Calculations on Pb4GeSe3Te2 (R3m) with DFT-PBEsol yield a calculated smallest direct gap of 0.155 eV. Calculations on intermetallic TiNb2Cr (P4/mmm) with DFT-HSE06 (remark: doubtful: the cell is unstable against strain in DFT) yield an elastic constant C44 of 39.98 GPa, a ν_H of 0.359, a polycrystalline longitudinal sound velocity of 5.682 km/s, a v_t (polycrystal) of 2.666 km/s and a θ_D from the mean sound velocity of 354.2 K. With DFT-r2SCAN, we obtain for the iron nickel mercury nitride FeNi2HgN (P4/mmm) (in the unit cell of FeNi2ZnN) a calculated band-gap energy of 0.00 eV. Calculations on the magnesium zinc oxide MgZnO2 (P-6m2) (at 4 GPa) with DFT-PBEsol yield a V/N of 10.9 Å³ per atom. With DFT-HSE06, we obtain for Hf4NbMoC6 (C2/m) an E_f of -0.82 eV per atom. Calculations on the yttrium titanium aluminum carbide Y2TiAlC (P4/mmm) with DFT (LDA) yield a v_t (polycrystal) of 4.093 km/s and a θ_D from the mean sound velocity of 502.9 K. With MACE-MPA-0 (machine-learned potential), we obtain for CaB2SiO6 (R-3) a bulk modulus B_0 of 142 GPa. With DFT-r2SCAN, we obtain for barium indium oxide (Ba2In2O5) (Ima2) a calculated band-gap energy of 1.40 eV. Experimentally, Ba2In2O5 (Ima2) has an optical gap of 2.94 eV (at an unstated temperature, by diffuse reflectance spectroscopy, on a polycrystal).